DFT results

At the GGA-PBEsol level, orthorhombic HfTi3NbN5 (hafnium titanium niobium nitride) [Imm2, no. 44] shows a mean atomic volume of 10 Å^3/atom.
According to PET-MAD-S 1.6 (machine-learned potential), orthorhombic PtPdSi2 (platinum palladium silicide) [Pmn2_1, no. 31] has a mean atomic volume of 15 Å^3/atom.
According to GGA-PBEsol, rhombohedral IGZO [R3m, no. 160] has a mean atomic volume of 12 Å^3/atom.
At the GGA-PBE level, In4SbAs2P [P-42m] shows a mean atomic volume of 30 Å^3/atom.
According to MACE-MPA-0 (machine-learned potential), Fe4Ni [C2/m] has a mean atomic volume of 12 Å^3/atom.
At the GGA-PBE level, monoclinic Nb2Se3 (niobium selenide) [P2_1/m, no. 11] shows a mean atomic volume of 21 Å^3/atom. In the lab, it shows a volume of 20.02 Å³/atom (diffraction).
According to GGA-PBE, Li4Cd2SnGeS8 [Pm] has a mean atomic volume of 23 Å^3/atom.
At the EAM (force field) level, rhombohedral intermetallic Au4Ag [R-3m, no. 166] shows a mean atomic volume of 17 Å^3/atom.
According to PBE+D3(BJ), orthorhombic TbLaTe6 (terbium lanthanum telluride) [Amm2, no. 38] (remark: not the ground state) has a mean atomic volume of 30 Å^3/atom.
According to GGA-PBE, L12 PdAu3 [Pm-3m] has a mean atomic volume of 17 Å^3/atom.
At the GGA-PBEsol level, Ni2TlS2 [I4/mmm] shows a mean atomic volume of 17 Å^3/atom. When it is measured, the volume is 18.36 Å³/atom (diffraction).
At the LDA level, Sn2S3Se [Cm] shows a mean atomic volume of 22 Å^3/atom.
At the GGA-PBEsol level, tetragonal Pb4CdTe5 (lead cadmium telluride) [I4/m, no. 87] shows a mean atomic volume of 32 Å^3/atom.
At the rev-vdW-DF2 level, SnBiSbS4 [R3m] shows a mean atomic volume of 25 Å^3/atom.
According to GGA-PBE, monoclinic In2ScAlN4 (indium scandium aluminum nitride) [P2/m, no. 10] has a mean atomic volume of 12 Å^3/atom.
At the SevenNet-0 (machine-learned potential) level, orthorhombic CsRbCu2O4 (cesium rubidium copper oxide) [Amm2, no. 38] shows a mean atomic volume of 22 Å^3/atom.
At the GGA-PBEsol level, rhombohedral digallium tritelluride [R-3m, no. 166] shows a mean atomic volume of 26 Å^3/atom.
According to PET-OMat-S+D3(BJ) (machine-learned potential), GaAlN2 [Cm] has a mean atomic volume of 11 Å^3/atom.
According to GGA-PBEsol, tetragonal CuZnCdScS4 [I-4, no. 82] has a mean atomic volume of 21 Å^3/atom.
At the GGA-PBE level, Nb3N5 [Cmcm] shows a mean atomic volume of 13 Å^3/atom.
At the GGA-PBE level, monoclinic W3Al2MoN6 (tungsten aluminum molybdenum nitride) [Cm, no. 8] shows a mean atomic volume of 10 Å^3/atom.
According to MACE-MPA-0 (machine-learned potential), monoclinic Mg2Zn2SiGeO8 [Cm, no. 8] has a mean atomic volume of 11 Å^3/atom.
According to MACE-MPA-0 (machine-learned potential), normal spinel magnesium orthostannate has a mean atomic volume of 12 Å^3/atom.
According to rev-vdW-DF2, trigonal Ge2Sb2Se5 [P-3m1, no. 164] has a mean atomic volume of 25 Å^3/atom.
At the EAM (force field) level, monoclinic intermetallic Fe3CoPdNi [Cm, no. 8] shows a mean atomic volume of 12 Å^3/atom.
At the GGA-PBEsol level, trigonal WMoC (tungsten molybdenum carbide) [P3m1, no. 156] shows a mean atomic volume of 12 Å^3/atom.
At the r²SCAN+rVV10 level, rhombohedral MgCd2Zn3O6 (magnesium cadmium zinc oxide) [R3, no. 146] shows a mean atomic volume of 13 Å^3/atom.
At the PET-OMat-S (machine-learned potential) level, WCu5 [P6322] shows a mean atomic volume of 13 Å^3/atom.
According to PET-OMAD-S (machine-learned potential), trigonal Si2CGe [P3m1, no. 156] has a mean atomic volume of 15 Å^3/atom.
According to MACE-MPA-0 (machine-learned potential), monoclinic Si3Ge [C2, no. 5] has a mean atomic volume of 19 Å^3/atom.
At the PET-OMat-S (machine-learned potential) level, hexagonal HfVN2 (hafnium vanadium nitride) [P-6m2, no. 187] shows a mean atomic volume of 12 Å^3/atom.
At the SevenNet-0+D3(BJ) (machine-learned potential) level, rhombohedral silicon carbide [R3m, no. 160] shows a mean atomic volume of 10 Å^3/atom. In experiments on SiC (P3m1), the volume is 10.34 Å³/atom (diffraction).